Experiment gives Ga2O3 (C2/m) a band gap of 4.6 eV (beta, monoclinic, powder, 300 K, diffuse reflectance). According to HSE06 hybrid DFT, monoclinic Ga2O3 has a calculated band gap Eg of 4.24 eV.
At the r2SCAN+rVV10 level, trigonal Ti2Cd3 (P-3m1, no. 164) shows a calculated band gap Eg of 0.00 eV.
At the HSE06 hybrid DFT level, Y2WO6 (P-421m) shows a calculated band gap Eg of 4.58 eV.
According to DD-r2SCANH, triclinic LiSi5BO12 (P1, no. 1) has a calculated band gap Eg of 10.22 eV.